Calculated properties

rutile SnO2 (P42/mnm), on the r2SCAN structure by r2SCAN with independent particles and r2SCAN's gap (remark: at long wavelengths) → optical index n 2.02, linear birefringence 0.0806; vs experiment: refractive index = 1.997 (tetragonal, 293 K), size of the birefringence = 0.098 (cassiterite, at 589 nm)
erlichmanite (OsS<sub>2</sub>) by OFR2 → average volume per atom 14.9 Å³ per atom; vs experiment: volume = 14.79 Å³/atom (diffraction)
BaH2 (Pnma) by revTPSS → unit-cell parameter a 6.740 Å, length of lattice vector b 4.154 Å, c-axis lattice parameter 7.805 Å; vs experiment: a = 6.81, b = 4.168, c = 7.87 Å (powder X-ray diffraction, on the paper's own axes)
parascandolaite (KMgF<sub>3</sub>) by BLYP → highest zone-centre mode frequency (LO/TO splitting included) 508 cm-1
Ti<sub>3</sub>O<sub>5</sub>(OH)<sub>2</sub> (C2/m), on the r2SCAN+rVV10 structure by r2SCAN0 → calculated electronic band gap 5.84 eV; vs experiment: Ti3O5(OH)2 (layered trititanate, C2/m): band gap = 3.65 eV (nanostructure, UV-vis diffuse reflectance)
α-Bi<sub>2</sub>Mo<sub>3</sub>O<sub>12</sub> by HSE06 → calculated electronic band gap 3.99 eV; vs experiment: band gap = 2.88 eV
A15 Mo3Al (Pm-3n) by PBEsol → average volume per atom 14.9 Å³ per atom
orthorhombic CuTe by HSE06+D3 → θ<sub>D</sub> 243 K
wurtzite BeO (P6<sub>3</sub>mc) by SCAN → longitudinal velocity of sound 12.2 km s⁻¹, transverse elastic wave velocity 7.42 km s⁻¹, θ<sub>D</sub> 1284 K; vs experiment: longitudinal speed of sound = 11.5 km/s (ceramic, sample density 2.84 g/cm3, not fully dense), transverse speed of sound = 7.11 km/s (isotropic average), Debye temperature = 1200 K (calorimetric, from low-temperature specific heat)
Ca4GdO(BO3)3 (Cm) by vdW-DF3-opt2 → total magnetic moment per atom 0.39 Bohr magnetons per atom
LaPO4 (P21/c) by revPBE+D3 → average volume per atom 12.9 Å³ per atom; vs experiment: volume = 12.66 Å³/atom (diffraction)
β-SeCl<sub>4</sub> by HSE06 (remark: it relaxed far from the starting structure) → unit-cell parameter a 18.480 Å, length of lattice vector b 9.972 Å, c-axis lattice parameter 18.800 Å, crystallographic angle β 123.73 deg
NaSmP2S6 (P21/c), on the r2SCAN structure by HSE06 (remark: 4f levels left out) → calculated minimum direct band gap 3.88 eV
rock-salt LaN (Fm-3m) by B3LYP → θ<sub>D</sub> 408 K; vs experiment: Debye temperature = 300 K (calorimetric)
Na (Im-3m) by B3LYP → unit-cell parameter a 4.199 Å; vs experiment: a = 4.291 Å (cI2)
tetragonal BiOBr (P4/nmm) by HSEsol → unit-cell parameter a 3.877 Å, c-axis lattice parameter 8.388 Å; vs experiment: a = 3.93 Å (tP6)
CrF<sub>2</sub> (P2<sub>1</sub>/c) by SCAN → average volume per atom 12.9 Å³ per atom; vs experiment: volume = 12.96 Å³/atom (diffraction)
CdSc<sub>2</sub>S<sub>4</sub> (Fd-3m) by vdW-DF-cx → enthalpy of formation -1.64 eV per atom
spinel Sn3N4 (Fd-3m) by r2SCAN+D4 → unit-cell parameter a 9.013 Å; vs experiment: a = 9.037 Å (powder, neutron diffraction)
KBiSe<sub>2</sub> (R-3m) by HSE06+D3 → calculated electronic band gap 1.81 eV; vs experiment: band gap = 1.09 eV (powder, diffuse reflectance)
barringerite (Fe<sub>2</sub>P) by r2SCAN → orientation-averaged Young's modulus 300 GPa, elastic modulus C<sub>11</sub> 387 GPa, elastic modulus C<sub>33</sub> 343 GPa
alpha-Li<sub>3</sub>N by PBEsol → enthalpy of formation -0.41 eV per atom; vs experiment: formation enthalpy = -164.8 kJ/mol (hexagonal, 298 K)
C15 ZrZn<sub>2</sub> by RPBE → longitudinal velocity of sound 4.98 km s⁻¹, transverse elastic wave velocity 2.90 km s⁻¹, θ<sub>D</sub> 370 K; vs experiment: Debye temperature = 327 K (cubic Laves, MgCu2 type, calorimetric, low-temperature heat capacity)
rutile MnF2 (P42/mnm) by PBEsol → longitudinal velocity of sound 5.72 km s⁻¹, transverse elastic wave velocity 2.62 km s⁻¹, θ<sub>D</sub> 365 K; vs experiment: longitudinal speed of sound = 5.777 km/s (rutile, 298 K, isotropic Hill average from single-crystal elastic constants, ultrasonic pulse), transverse speed of sound = 2.76 km/s (rutile, polycrystal), Debye temperature = 392.4 K (rutile, 293 K, from elastic constants, Hill average of single-crystal constants, pulse ultrasonic)